Calculated properties

Cu3Au-type Ni3Pt (under 6 GPa) was studied in PBEsol, where its magnetic moment equals 0.6 μB per atom. Experimentally, Ni3Pt (Cu3Au type (L1_2), ordered, Pm-3m) at ambient pressure has a saturation moment per atom of 0.38 μB (annealed, ordered; extrapolated to 0 K).
SnTiBa2O6 (P4mm, tetragonal) (biaxially strained by -1% in the (001) plane) was studied in PBE, where its theoretical smallest direct gap equals 2.971 eV.
rhombohedral AlBiO3 (R3c, rhombohedral) was studied in PBEsol (remark: without LO-TO splitting), where its highest zone-center phonon equals 720 cm⁻¹.
Pt2CoRuSi8 (P2/m, monoclinic) (under 2.5 GPa) was studied in WC, where its volume equals 15 Å³ per atom.
A sheet of ordered Ta0.75Nb0.25S2 (strained +2% along both in-plane axes) was studied in PET-MAD-S 1.6 (machine-learned potential), where its energy relative to the unstrained cell equals 9.741 meV/atom and its mean in-plane stress, positive in tension equals 2.365 N/m.
Within WC, Be2ZnN2 (P-3m1, trigonal) is found to have a theoretical smallest direct gap of 3.573 eV.
RuAl3Ti4 (Im-3m, cubic) was studied in r2SCAN (remark: doubtful), where its formation energy equals -0.4 eV per atom.
CsKGe2Br6 (Pm) (-2% uniaxial strain along [100]) was studied in r2SCAN+D3(BJ) (remark: doubtful), where its hole mass (harmonic mean over directions) equals 2.266 m_e.
YAl5N6 (P4/mmm, tetragonal) was studied in PBEsol, where its theoretical smallest direct gap equals 0.462 eV.
A sheet of Sc2SnSe4 was studied in rev-vdW-DF2, where its mean distance to the nearest neighbour equals 2.678 Å, its height between the outermost atoms equals 10.88 Å, its lattice constant a equals 3.859 Å and its mean distance from the Sc site to its 6 nearest neighbours equals 2.727 Å.
Within PET-OMAD-S (machine-learned potential), Al2Ag2Sr (I4/mmm, tetragonal) is found to have a shear modulus (Hill average) of 22.18 GPa, a Young's modulus (Hill average) of 59.29 GPa, an elastic constant C11 of 102.0 GPa, an elastic constant C12 of 21.15 GPa, an elastic constant C13 of 54.04 GPa and an elastic constant C33 of 84.16 GPa.
Within HSE06@PBE, Zn2CdMgO4 (Pm, monoclinic) ([001] axis strained uniaxially by +2%) is found to have a theoretical band gap of 2.4 eV.
CsCl-type RbI (Pm-3m) (-1% biaxial strain in the (001) plane) was studied in PET-MAD-S 1.6+D3(BJ) (machine-learned potential) (remark: without LO-TO splitting), where its highest zone-center phonon equals 73 cm⁻¹. Experiment gives RbI (Fm-3m) a highest zone-centre phonon of 76 cm⁻¹ (film, far-infrared transmission).
Mg3Cd3S5Se (P3m1, trigonal) was studied in r2SCAN, where its electron effective mass equals 0.22 electron masses.
NiCoFe2 (P4/mmm, tetragonal) (biaxially strained by -1% in the (001) plane) was studied in PBEsol, where its magnetic moment equals 2.0 μB per atom.
pyrophanite (TiMnO3) (R-3, rhombohedral) was studied in PBE, where its lattice constant a equals 5.148 Å, its lattice constant c equals 14.35 Å, its density equals 4.561 g/cm³ and its mean distance to the nearest neighbour equals 1.937 Å. Experiment gives TiMnO3 (R-3) a = 5.155, c = 14.18 Å (pyrophanite, ilmenite type, 298 K, X-ray diffraction) and a density of 4.54 g/cm³ (pyrophanite, specific gravity of mineral).
Zn2HgO3 (C2, monoclinic) was studied in MACE-MPA-0 (machine-learned potential), where its formation energy equals -1.1 eV per atom.
InBNP (P-6m2) was studied in r2SCAN+rVV10, where its theoretical band gap equals 0.0 eV.
Within PBEsol, NbAs2 (Pa-3, cubic) is found to have a density of 6.472 g/cm³, a mean distance to the nearest neighbour of 2.572 Å, a lattice constant a of 6.292 Å and a shortest distance from Nb to another atom of 2.626 Å. Experimentally, NbAs2 (monoclinic, C2/m) has a density of 7.41 g/cm³.
Within PBEsol, Al4Rh (I4/m, tetragonal) (cell parameters taken from CoAl4) is found to have a density of states within about 0.2 eV of the Fermi level of 0.322 states/eV per atom.
ordered Cd0.5Zn0.5O (P4/mmm, tetragonal) was studied in LDA (remark: doubtful), where its density of states within about 0.2 eV of the Fermi level equals 0.050 states/eV per atom.
Ti6VC2N5 (R3m) (+1.5% biaxial strain in the (0001) plane) was studied in PBE, where its density of states within about 0.4 eV of the Fermi level equals 0.403 states/eV per atom.
Within SCAN, Al3YSb4 (Pmm2, orthorhombic) is found to have a density of states within about 0.2 eV of the Fermi level of 0.365 states/eV per atom.
Within PBE, Mo3Zr2N5 (R-3m) (remark: doubtful: it includes the strain energy of another functional's geometry) is found to have a formation energy of -0.7 eV per atom.
Sr2ZrTiO6 (Pmm2) was studied in PBE (remark: doubtful), where its hole mass (harmonic mean over directions) equals 1.716 m_e.
Within rev-vdW-DF2, Cd2Si2As3Br3 (Cm, monoclinic) is found to have a volume of 24 Å³ per atom.
Within PET-OMat-S (machine-learned potential), HfGe2Si3N8 (Cm, monoclinic) ([001] axis strained uniaxially by +1.6%) is found to have a volume of 10 Å³ per atom.
MgGeO3 (P4mm) (at 0.5 GPa) was studied in PBE+D3(BJ), where its electron effective mass equals 0.24 electron masses.
Within LDA, TaAlO4 (Cmmm, orthorhombic) (biaxially strained by +2% in the (100) plane) is found to have an energy relative to the unstrained cell of 14.54 meV/atom and a mean in-plane stress, positive in tension of 11.69 GPa.
Within PBE, Ti2N2O (I4/mmm, tetragonal) is found to have an elastic Debye temperature of 511.8 K.
Within PBEsol, ordered Sn0.5Ge0.5 (F-43m, cubic) is found to have a volume of 29 Å³ per atom.
Within HSE06, Ta2O5 (Cm) (+4.5% shear strain between [100] and [010]) is found to have a theoretical band gap of 4.6 eV. Experiment gives unstrained Ta2O5 (phase not stated) a band gap of 4.0 eV (approximate).